Simulation summary

tetragonal Co2Sn3 [P-4c2] (biaxial ε∥ = -2%, (001) plane) was studied in DFT (PBEsol) (remark: doubtful), where its net spin moment equals 0.1 μB/atom.
trigonal SrPdPO6 [P312] was studied in HSE06 hybrid DFT (remark: without LO-TO splitting), where its highest-frequency Γ mode without LO–TO splitting equals 771 1/cm.
Within v2-sregTM, tetragonal V5RuGe2 [P-4m2] (uniaxially strained by -1.6% along [100]) is found to have a calculated energy band gap of 0.0 eV.
Within r2SCAN meta-GGA, tetragonal TaNbMn2Ni4 [P4/mmm] (uniaxially strained by +0.5% along [001]) is found to have an average lateral strain of -0.190 %.
cubic tin ditelluride [Pa-3] (biaxial ε∥ = -1.5%, (111) plane) was studied in r2SCAN meta-GGA (remark: doubtful), where its DOS within ~0.4 eV of EF equals 0.502 states/eV per atom.
Within rev-vdW-DF2, tetragonal RuCoCuAl [P4mm] is found to have a DOS within ~0.2 eV of EF of 1.215 states/eV per atom, an average electron speed at the Fermi level of 2.559 10⁵ m/s, a spin polarization ratio near the Fermi energy of -35.43 % and a maximum local spin moment of 0.970 μB.
Within DFT (PBEsol), monoclinic PbGeAl2F10 [C2] is found to have a me* of 1.65 m_0.
orthorhombic PbZn3S2Se2 [Cmm2] was studied in DFT (PBEsol), where its harmonic average of the effective mass of holes over crystal directions equals 0.720 m_0, its VRH shear modulus G equals 14.01 GPa, its E_VRH equals 38.32 GPa, its νH equals 0.367 and its vL (polycrystal) equals 3.452 km/s.
MnCo2Al [Fm-3m] (+1.6% biaxial strain in the (110) plane, other dimensions held) was studied in v2-sregTM, where its calculated energy band gap equals 0.0 eV.
Within DFT (PBEsol), orthorhombic Ta3W3Ru2 [Immm] is found to have an E_f of 0.0 eV/atom.
Within HSE06 hybrid DFT, AlVO3 [C2/m] (spins 120° spiral) is found to have a maximum local spin moment of 1.799 μB.
Within r2SCAN meta-GGA, orthorhombic Y3GaO6 [Cmc2_1] is found to have a me* of 0.48 m_0.
tetragonal CeMnCuGe2 [I-4m2] was studied in DFT (PBEsol) (remark: doubtful), where its net spin moment equals 0.7 μB/atom.
triclinic C4N5Te3 [P-1] (at 4.5 GPa) was studied in r²SCAN+rVV10, where its calculated energy band gap equals 0.0 eV.
Within r2SCAN meta-GGA, LiLuNiSi [F-43m] is found to have a harmonic average of the effective mass of holes over crystal directions of 0.318 m_0, a VRH shear modulus G of 62.66 GPa, an E_VRH of 158.1 GPa, an elastic stiffness constant C11 of 192.1 GPa and an elastic stiffness constant C12 of 69.55 GPa.
orthorhombic YHfPt6 [Amm2] was studied in MACE-MPA-0 (machine-learned potential), where its bulk modulus equals 217 GPa.
Within PET-OMAD-S (machine-learned potential), rhombohedral antimony sulfide [R-3c] (remark: doubtful: it relaxed to a cell whose proportions differ from the given one's by over 8%) is found to have an average volume per atom of 25 A^3/atom. When Sb2S3 (Pnma) is measured, the volume is 24.41 Å³/atom (diffraction).
hexagonal RbBeAs [P6_3/mmc] was studied in HSE06 hybrid DFT, where its calculated min. direct gap equals 1.459 eV, its VRH shear modulus G equals 30.95 GPa, its E_VRH equals 74.18 GPa, its elastic stiffness constant C11 equals 114.4 GPa, its elastic stiffness constant C12 equals 25.41 GPa and its elastic stiffness constant C13 equals 7.38 GPa.
orthorhombic Pd3Zn [Cmmm] (in the Pd3Au lattice) was studied in HSE06 hybrid DFT, where its DOS within ~0.2 eV of EF equals 0.499 states/eV per atom and its average electron speed at the Fermi level equals 6.149 10⁵ m/s.
monoclinic Sn4Ge2Se3Te3 [P2/m] (biaxial ε∥ = +0.5%, (001) plane) was studied in DFT-LDA, where its strain energy per atom equals 0.364 meV/atom and its mean in-plane stress σ∥ (positive = tensile) equals 0.437 GPa.
rhombohedral In2Ga3P3Sb2 [R3m] was studied in PET-OMAD-S (machine-learned potential), where its average volume per atom equals 25 A^3/atom.
trigonal NaCuCdS2 [P3m1] (at 4.5 GPa) was studied in DFT-LDA (remark: doubtful: the gap is so narrow that the bands may be inverted), where its me* equals 0.10 m_0.
TaNb2MoW12 [Fmmm] (at 16 GPa) was studied in DFT (PBEsol), where its average volume per atom equals 15 A^3/atom.
Within r2SCAN meta-GGA, monoclinic Mg2Ge2P3As [Pm] is found to have an a-axis lattice constant of 6.850 angstrom, a b-axis length of 8.121 angstrom, a c lattice constant of 6.888 angstrom, a crystallographic density Dx of 3.277 g/cm3, an average nearest-neighbour interatomic distance of 2.372 angstrom and an interaxial angle β in the conventional cell of 106.9 °.